Calculated properties

In experiments on undoped Tl3SbS3 (R3m), the band gap is 1.78 eV (optical spectroscopy). HSE06@PBE predicts that S-site Te in Tl3SbS3 (R3m) (1 in every 12 substituted) has a calculated widest gap near the Fermi level of 1.833 eV and a calculated gap between filled and empty levels of 1.833 eV.

SCAN predicts that ordered AlP0.2As0.8 (R3m) has a calculated widest gap near the Fermi level of 1.694 eV and a calculated gap between filled and empty levels of 1.694 eV.

HSE06 hybrid DFT gives In3AlP3Sb (Amm2) a calculated widest gap near the Fermi level of 0.896 eV and a calculated gap between filled and empty levels of 0.896 eV.

PBE+D3(BJ) gives S-site P in ordered MoS0.5Se1.5 (P3m1) (1 in every 4 substituted) a calculated widest gap near the Fermi level of 0.219 eV and a calculated gap between filled and empty levels of 0.000 eV.

HSE06 hybrid DFT predicts that In3GaSe3S (P3m1) has a calculated widest gap near the Fermi level of 1.282 eV and a calculated gap between filled and empty levels of 1.282 eV.

r2SCAN meta-GGA gives YGaO3 (R32) a calculated widest gap near the Fermi level of 3.887 eV and a calculated gap between filled and empty levels of 3.887 eV.

HSE06@PBE predicts that MgZnSiGeO6 (R3) has a calculated widest gap near the Fermi level of 5.223 eV and a calculated gap between filled and empty levels of 5.223 eV.

DFT (PBE) predicts that GaNbC2 (P6_3mc) has a calculated widest gap near the Fermi level of 0.374 eV and a calculated gap between filled and empty levels of 0.374 eV.

In the lab, undoped TlCl (Pm-3m) shows a band gap of 3.2 eV (single crystal, luminescence excitation spectra). optB88-vdW gives a neutral Cl monovacancy in B1 TlCl (supercell of 32 atoms) (remark: doubtful) a calculated widest gap near the Fermi level of 1.530 eV.

DFT-LDA gives Cd-site Sb in defect chalcopyrite CdAl2Te4 (1 in every 5 substituted) a calculated widest gap near the Fermi level of 1.003 eV and a calculated gap between filled and empty levels of 0.037 eV.

As measured, undoped GaP0.5As0.5 (alloy, F-43m) has a band gap of 2.05 eV. PBE0@PBE gives a neutral As-on-Ga antisite defect in CuAu-ordered GaP0.5As0.5 (supercell of 32 atoms) a calculated widest gap near the Fermi level of 1.185 eV and a calculated gap between filled and empty levels of 1.185 eV.

DFT (PBE) gives a neutral Sb-on-Al antisite defect (next to 3 As and 1 Sb) in Al3As2Sb (Cm) (supercell of 30 atoms) a calculated widest gap near the Fermi level of 0.398 eV and a calculated gap between filled and empty levels of 0.392 eV.

HSE06@PBE gives Cl-site S in BaPCl (Cc) (-3% biaxial strain in the (001) plane (indexed on the ordered cell), 12.5% S doping) a calculated widest gap near the Fermi level of 0.769 eV, a calculated gap between filled and empty levels of 0.769 eV and a largest spin moment on one atom of 0.104 μB.

r2SCAN+D3(BJ) predicts that a neutral Se monovacancy (next to 6 Sb) in BiSb3Se3Te3 (Cm) (supercell of 30 atoms) has a calculated widest gap near the Fermi level of 0.394 eV and a calculated gap between filled and empty levels of 0.394 eV.

DFT (PBEsol) gives C substituting for N (next to 3 In and 3 Sc) in Sc2In2GaN5 (R3m) (1 in 20) a calculated widest gap near the Fermi level of 0.682 eV and a calculated gap between filled and empty levels of 0.000 eV.

PBEsol+D3(BJ) predicts that Ge substituting for In (site 2 of 2) in In2Ga3AlN6 (Cm) (1 in 6) has a calculated widest gap near the Fermi level of 1.194 eV and a calculated gap between filled and empty levels of 0.000 eV.

DFT (PBEsol) gives a neutral Zr-on-Hf antisite defect (site 1 of 2) in ordered Hf0.75Zr0.25O2 (Pmm2) (supercell of 48 atoms) a calculated widest gap near the Fermi level of 4.340 eV and a calculated gap between filled and empty levels of 4.340 eV.

B3LYP predicts that cotunnite-type CaH2 (Pnma) has a calculated widest gap near the Fermi level of 4.751 eV and a calculated gap between filled and empty levels of 4.751 eV.

DFT-LDA predicts that a neutral Cd monovacancy in CdZn3S2Se2 (P3m1) (supercell of 32 atoms) has a calculated widest gap near the Fermi level of 1.146 eV and a calculated gap between filled and empty levels of 0.000 eV.

As measured, GaN (P63mc) has a band gap of 3.5 eV (wurtzite, 300 K). HSE06@PBE predicts that wurtzite GaN (P6_3mc) has a calculated widest gap near the Fermi level of 2.918 eV and a calculated gap between filled and empty levels of 2.918 eV.

HSE06 hybrid DFT predicts that a neutral Al-on-Ga antisite in In2GaAlN4 (Pm) (32-atom cell) has a calculated widest gap near the Fermi level of 1.981 eV and a calculated gap between filled and empty levels of 1.981 eV.

In experiments on undoped CsI3 (Pnma), the band gap is 1.79 eV (single crystal). HSE06@PBE predicts that I-site S (4-fold site) in CsI3 (Pnma) (1 in every 24 substituted) has a calculated widest gap near the Fermi level of 1.295 eV, a calculated gap between filled and empty levels of 0.932 eV, a net spin moment of the cell of 1 μB and a largest spin moment on one atom of 0.184 μB.

Experimentally, undoped HfO2 (monoclinic, P21/c) has a band gap of 5.8 eV. PBE+rVV10L predicts that a neutral H interstitial in monoclinic HfO2 (P21/c) (24-atom cell) has a calculated widest gap near the Fermi level of 4.040 eV and a calculated gap between filled and empty levels of 0.000 eV.

vdW-DF2 predicts that W-site Nb in ordered W0.25Mo0.75S2 (P-6m2) (1 in every 4 substituted) has a calculated widest gap near the Fermi level of 0.377 eV and a calculated gap between filled and empty levels of 0.000 eV.

Measurements on Si3N4 (amorphous) find a band gap of 5.0 eV (298 K). PBE0@PBE predicts that β-Si3N4 (P6_3/m) has a calculated widest gap near the Fermi level of 6.433 eV and a calculated gap between filled and empty levels of 6.433 eV.

In experiments on LaAlO3 (R-3c), the band gap is 5.6 eV (single crystal, optical measurement). r2SCAN meta-GGA gives rhombohedral LaAlO3 (R-3c) a calculated widest gap near the Fermi level of 4.559 eV and a calculated gap between filled and empty levels of 4.559 eV.

r2SCAN+D3(BJ) gives Te substituting for Se (site 4 of 4) in InGa3Se4 (P3m1) (1 in 16) a calculated widest gap near the Fermi level of 1.080 eV and a calculated gap between filled and empty levels of 1.080 eV.

HSE06@PBE gives Ge substituting for B in a sheet of BN (1 in 16) a calculated widest gap near the Fermi level of 2.966 eV, a calculated gap between filled and empty levels of 1.940 eV, a net spin moment of the cell of 1 μB and a largest spin moment on one atom of 0.179 μB.

When W0.5Mo0.5S2 (alloy, P63/mmc) is measured, the band gap is 1.4 eV (photoluminescence at ambient conditions). B3LYP gives ordered W0.5Mo0.5S2 (P-6m2) (remark: doubtful: the step to a band edge, which was taken from another method's bands, may not hold here) a calculated widest gap near the Fermi level of 1.865 eV and a calculated gap between filled and empty levels of 1.865 eV.

When Ga0.75Al0.25As (alloy, F-43m) is measured, the band gap is 1.81 eV (film, 300 K, direct, reflectivity). HSE06@PBE predicts that ordered Ga0.75Al0.25As (P1) (+1% biaxial epitaxial strain on (001), i.e. {311} referred to the cubic parent cell) has a calculated widest gap near the Fermi level of 1.367 eV and a calculated gap between filled and empty levels of 1.367 eV.

PBEsol0 predicts that As-site S (site 3 of 3) in Al6PAs3Sb2 (P1) (1 in every 6 substituted) has a calculated widest gap near the Fermi level of 0.658 eV and a calculated gap between filled and empty levels of 0.000 eV.

AM05 gives W substituting for Sc in ScInAl2O6 (R3) (1 in 4) a calculated widest gap near the Fermi level of 3.110 eV and a calculated gap between filled and empty levels of 0.000 eV.